Simulation summary

With rigid-ion Morse (force field), we obtain for MgZnSiO4 (Imma) a volume of 10 Å³ per atom. Calculations on WSiC2 (P63mc) with optB88-vdW yield a density of states within about 0.2 eV of the Fermi energy of 0.359 states/eV per atom. With r²SCAN, we obtain for LaIr5 (P6/mmm) a formation energy of -0.3 eV/atom. Calculations on NbN (niobium mononitride) (Fm-3m) with GGA-PBEsol yield a second-order elastic constant C44 of 78.91 GPa, a polycrystalline Poisson's ratio ν (Hill average) of 0.322, a vL (polycrystal) of 7.817 km s⁻¹, an aggregate shear-wave velocity VS of 4.009 km s⁻¹ and a Debye temperature derived from elastic moduli of 610.5 K. In the lab, it shows a C44 of 117 GPa (295 K, neutron scattering), a Poisson's ratio of 0.26 (sound velocity) and a Debye temperature of 363 K (calorimetric, heat capacity). In the lab, NbN (hexagonal epsilon-NbN, P63/mmc) shows a longitudinal speed of sound of 8.77 km/s (ceramic, 300 K, ultrasonic interferometry) and a transverse speed of sound of 4.91 km/s (ceramic, 300 K, ultrasonic interferometry). Calculations on MgHg2BeS4 (P3m1) with MACE-MPA-0+D3(BJ) (machine-learned potential) yield an isotropic shear modulus μ (Hill approximation) of 14.86 GPa, an isotropic Young's modulus in the Voigt–Reuss–Hill (VRH) scheme of 41.22 GPa, a second-order elastic constant C11 of 74.07 GPa, a second-order elastic constant C12 of 45.80 GPa, a second-order elastic constant C13 of 50.61 GPa and a second-order elastic constant C33 of 123.0 GPa. With GGA-PBE, we obtain for In3GaSe4 (Cmmm) a density of states within about 0.2 eV of the Fermi energy of 0.387 states/eV per atom. With PET-OMAD-S (machine-learned potential), we obtain for AuInSn (Amm2) (+1% uniaxial deformation along [001]) a volume of 24 Å³ per atom. With PET-OMat-S (machine-learned potential), we obtain for Ga2AlN3 (P3m1) (at 12 GPa) a volume of 11 Å³ per atom. Calculations on In2NP (R3m) with LDA yield a formation energy of 0.0 eV/atom. Calculations on Cs2CuScCl6 (P-3m1) (biaxial ε∥ = -1.5%, (11-20) plane) with B3LYP yield a calculated electronic band gap of 3.8 eV. Calculations on MgAgAs-type TiPtGe (biaxial ε∥ = -0.5%, (111) plane) with r²SCAN yield a calculated electronic band gap of 1.1 eV. Calculations on NbMoN (P3m1) with LDA yield a calculated electronic band gap of 0.0 eV.